Calculated properties

## NbTi2SiC4 [P3m1]
MACE-MPA-0 (machine-learned potential) results
volume: 12.9 A^3/atom

## rock-salt cadmium(II) sulfide, at 7.5 GPa
hybrid DFT (HSE06) results
volume: 18.8 A^3/atom
experiment: CdS (F-43m) at ambient pressure: volume = 24.81 Å³/atom (diffraction)

## K2NiF4-type SRO214, at 10 GPa
AM05 results
volume: 12.7 A^3/atom
experiment: Sr2RuO4 (I4/mmm) at ambient pressure: volume = 13.64 Å³/atom (diffraction)

## AgAu₆Ti [C2/m, no. 12]
optPBE-vdW results
volume: 17.9 A^3/atom

## χ-Co₃W, -0.8% biaxial strain in the (10-10) plane
DFT (r2SCAN) results
remark: doubtful
volume: 11.2 A^3/atom
experiment: unstrained Co3W (P63/mmc): volume = 11.69 Å³/atom (diffraction)

## Cd₅MgS₃Te₃ [P3m1, no. 156]
DFT (r2SCAN) results
volume: 29.9 A^3/atom

## Sn3PbTe4 [Pm-3m]
SCAN results
volume: 32.4 A^3/atom

## CdK₂SiTe₄ [Fmm2, no. 42]
DFT (r2SCAN) results
volume: 33.5 A^3/atom

## CHf₂Se MAX phase
DFT (PBEsol) results
volume: 15.5 A^3/atom

## AlAs₃Ga₃P [Pmm2, no. 25], -3% uniaxial strain along [100]
GFN1-xTB (tight binding) results
volume: 22.7 A^3/atom

## ordered Ta₁.₅Nb₀.₅Mo [I4/mmm, no. 139], +1% biaxial strain in the (001) plane
MACE-MPA-0 (machine-learned potential) results
volume: 17.5 A^3/atom

## Al₅AuMoNb [Pmm2, no. 25]
DFT (PBEsol) results
volume: 15.4 A^3/atom

## CoIrNb₂Ni₈ [P4̄m2, no. 115], +0.8% uniaxial strain along [100]
DFT (PBEsol) results
volume: 11.7 A^3/atom

## Mg₃Si₂Zn₄ [P6̄2m, no. 189]
DFT (r2SCAN) results
volume: 16.6 A^3/atom

## CCdNi₂Ru [P4/mmm, no. 123]
DFT (PBEsol) results
volume: 11.8 A^3/atom

## hafnium dioxide (HfO₂) [P4₂/nmc, no. 137]
PET-OMat-S (machine-learned potential) results
volume: 11.2 A^3/atom
experiment: HfO2 (P21/c): volume = 11.53 Å³/atom (diffraction)

## Ru3Ni3Ge2Si2 [Cm]
hybrid DFT (HSE06) results
volume: 13.6 A^3/atom

## C₁₀H₂Cl₂O₂S₂ [C2/c, no. 15]
rVV10 results
volume: 13.8 A^3/atom

## sphalerite-type cadmium(II) selenide, +2.4% biaxial strain in the (110) plane
DFT (r2SCAN) results
volume: 29.6 A^3/atom
experiment: unstrained CdSe (P63mc): volume = 28.05 Å³/atom (diffraction)

## CsCu2P [I41/amd], at 0.5 GPa
DFT (r2SCAN) results
volume: 29.6 A^3/atom

## disilver selenide (Ag₂Se) [Pn3̄m, no. 224]
hybrid DFT (HSE06) results
volume: 30.8 A^3/atom
experiment: Ag2Se (P212121): volume = 19.80 Å³/atom (diffraction)

## AlCu [Cmcm, no. 63]
DFT (PBEsol) results
volume: 13.4 A^3/atom
experiment: AlCu (C2/m): volume = 14.03 Å³/atom (diffraction)

## La2PdNiPb2 [P-6m2]
TM results
volume: 24.1 A^3/atom

## lanthanum diantimonide (LaSb₂) [P4/nmm, no. 129]
DFT (r2SCAN) results
remark: doubtful: it relaxed to a cell whose proportions differ from the given one's by over 8%
volume: 31.1 A^3/atom

## BiInZr₄ [Cmmm, no. 65]
DFT (r2SCAN) results
volume: 23.1 A^3/atom

## PtS2 [R-3m], at 8 GPa
r²SCAN+D3(BJ) results
volume: 19.2 A^3/atom
experiment: PtS2 (P-3m1) at ambient pressure: volume = 18.26 Å³/atom (diffraction)

## Cu₂FeNi₉ [P4/mmm, no. 123], -1.2% uniaxial strain along [001]
DFT (PBEsol) results
volume: 10.5 A^3/atom

## ordered In₀.₅Ga₀.₅As [P3m1, no. 156]
PET-OMat-S (machine-learned potential) results
volume: 26.8 A^3/atom

## Zr8Zn2GaPd [P422]
PET-OMat-S (machine-learned potential) results
volume: 20.2 A^3/atom

## Ne [Im-3m], +1% biaxial strain in the (001) plane
r²SCAN+D3(BJ) results
remark: doubtful: two programs disagree under rVV10
volume: 17.6 A^3/atom

## O₆SnV₂ [P3̄1m, no. 162], spins ferromagnetic
DFT (PBEsol) results
volume: 10.4 A^3/atom

## silver antimony ditelluride (AgSbTe₂) [Cmmm, no. 65]
DFT (PBEsol) results
volume: 26.7 A^3/atom
experiment: AgSbTe2 (P4/mmm): volume = 27.91 Å³/atom (293 K, diffraction)